BiAsS$_{3}$ (space group R3c) was studied in HSE06+D3, where its volume per atom equals 24.5 A^3/atom.
Within r2SCAN meta-GGA, Ag$_{2}$Cu$_{3}$Ru$_{2}$Gd$_{12}$ (space group Imm2) is found to have a volume per atom of 25.8 A^3/atom.
Within DFT (PBE), lithium permanganate (space group Cmcm) is found to have a volume per atom of 13.0 A^3/atom. In the lab, it shows a volume of 12.27 Å³/atom (diffraction).
Within r2SCAN+rVV10, Ca(OH)2 (space group P-3m1) is found to have a volume per atom of 10.5 A^3/atom. Experimentally, it has a volume of 11.04 Å³/atom (diffraction).
FeAuS2 (space group I-42d) was studied in r2SCAN meta-GGA, where its volume per atom equals 20.3 A^3/atom.
Os$_{2}$O$_{5}$ (space group C2/c) was studied in r2SCAN meta-GGA, where its volume per atom equals 10.9 A^3/atom.
WBa$_{2}$O$_{5}$ (space group I4mm) was studied in r2SCAN meta-GGA, where its volume per atom equals 18.6 A^3/atom.
Within r2SCAN meta-GGA, SrYbSb (space group I4/mmm) is found to have a volume per atom of 33.5 A^3/atom.
V$_{2}$B (space group Cmcm) was studied in r2SCAN meta-GGA, where its volume per atom equals 10.5 A^3/atom.
rubidium germanium tribromide (space group Ama2) was studied in r2SCAN+rVV10, where its volume per atom equals 34.7 A^3/atom. In the lab, RbGeBr3 (Pna21) shows a volume of 34.80 Å³/atom (diffraction).
Within r2SCAN+rVV10, B2 rubidium bromide is found to have a volume per atom of 33.9 A^3/atom. Measurements on RbBr (Fm-3m) find a volume of 40.65 Å³/atom (diffraction).
Ga$_{2}$PdTe$_{4}$ (space group I4/m) (NM calculation) was studied in r2SCAN meta-GGA, where its volume per atom equals 30.2 A^3/atom.
GaMnFe$_{2}$ (space group Cmcm) was studied in r2SCAN meta-GGA, where its volume per atom equals 12.7 A^3/atom.
SnSrBa$_{2}$Se$_{4}$ (space group R$\bar{3}$m) was studied in r2SCAN+rVV10, where its volume per atom equals 32.4 A^3/atom.
Within r2SCAN meta-GGA, InZn$_{2}$NaS$_{4}$ (space group R$\bar{3}$m) is found to have a volume per atom of 20.4 A^3/atom.
Within r2SCAN meta-GGA, PtHfSi (space group P4/nmm) is found to have a volume per atom of 16.5 A^3/atom. In the lab, PtHfSi (Pnma) shows a volume of 15.91 Å³/atom (diffraction).